Calculated properties

Calculations on CuGaO6W2 (space group R3) with MS-PBEl yield a V/N of 10.7 Å3/atom. Calculations on Cu2InO4 (space group I4_1/a) with DFT-PBEsol (remark: doubtful) yield a V/N of 10.3 Å3/atom. Calculations on Nb4Ta3 (space group I4/mmm) with PET-OMat-S (machine-learned potential) yield a V/N of 18.3 Å3/atom. With DFT-HSE06, we obtain for AsTe2 (space group C2/m) a V/N of 29.4 Å3/atom. With vdW-DF-C09, we obtain for NiRu2 (space group I4/mmm) a V/N of 12.6 Å3/atom. With DFT-PBEsol, we obtain for monoclinic C2Sr a V/N of 18.6 Å3/atom. Experimentally, it has a volume of 19.25 Å³/atom (diffraction). With r²SCAN+D3(BJ)-ATM, we obtain for C15 TaV2 (space group Fd-3m) ((111) in-plane biaxial strain of -0.8%) a V/N of 14.7 Å3/atom. Measurements on unstrained TaV2 (Fd-3m) find a volume of 15.29 Å³/atom (diffraction). With DFT-PBEsol, we obtain for ClCs2I3Mg (space group Immm) a V/N of 40.1 Å3/atom. Calculations on GaGeInTe3 (space group P3m1) with DFT-r2SCAN yield a V/N of 27.7 Å3/atom. With DFT-r2SCAN, we obtain for AsIn4N2Sb (space group Pmm2) a V/N of 22.6 Å3/atom. With DFT-HSE06, we obtain for ClLi (space group P6_3/mmc) a V/N of 19.7 Å3/atom. Measurements on ClLi (Fm-3m) find a volume of 17.00 Å³/atom (diffraction). With DFT-HSE06, we obtain for Mg2O7Ta2 (space group C2/m) a V/N of 13.6 Å3/atom.